DFT results

## CdMn₂(P₂O₇)₂ (P1̄)
r2SCAN+U results
mean atomic volume: 11.9 Å^3/atom

## Cs₂AmCl₄ (I4/mmm)
r2SCAN+rVV10 results
mean atomic volume: 37.9 Å^3/atom

## CaCrO₃ (P1̄)
r2SCAN+U results
mean atomic volume: 10.5 Å^3/atom

## Ni₃Ge₂S₂ (R3̄m)
DFT (r2SCAN) results
mean atomic volume: 14.5 Å^3/atom

## Tl₃Cr₂ZrSe₆ (C2/m)
r2SCAN+rVV10 results
mean atomic volume: 24.3 Å^3/atom

## V₄CuAuC₂ (P6̄m2)
DFT (r2SCAN) results
mean atomic volume: 11.8 Å^3/atom

## Rb₂CrBr₆ (Fm3̄m)
r2SCAN+U+rVV10 results
mean atomic volume: 30.3 Å^3/atom

## BaCaBiH (P4/nmm)
r2SCAN+rVV10 results
mean atomic volume: 29.9 Å^3/atom

## Na2Tl3OsO6 (C2/m)
DFT (r2SCAN) results
mean atomic volume: 15.2 Å^3/atom

## Y₄NCl₆ (Pbam)
r2SCAN+rVV10 results
mean atomic volume: 25.7 Å^3/atom

## Mo4Mn3 (P6/mmm)
DFT (r2SCAN) results
mean atomic volume: 14.3 Å^3/atom

## cubic LaMnO₃
r2SCAN+U results
mean atomic volume: 11.9 Å^3/atom
lab value: LaMnO3 (Pnma): volume 12.14 Å³/atom (diffraction)

## Ba2In2O5 (I-42m)
DFT (r2SCAN) results
mean atomic volume: 17.4 Å^3/atom
lab value: Ba2In2O5 (Ima2): volume 16.97 Å³/atom (diffraction)

## Sc₂PtAs (Amm2)
DFT (r2SCAN) results
mean atomic volume: 19.0 Å^3/atom

## C4H16Cl2N2O10 (P21/c)
r2SCAN+rVV10 results
mean atomic volume: 8.6 Å^3/atom
lab value: volume 9.26 Å³/atom (293 K, diffraction)

## Ta2IrS6 (C2/m)
r2SCAN+rVV10 results
mean atomic volume: 19.2 Å^3/atom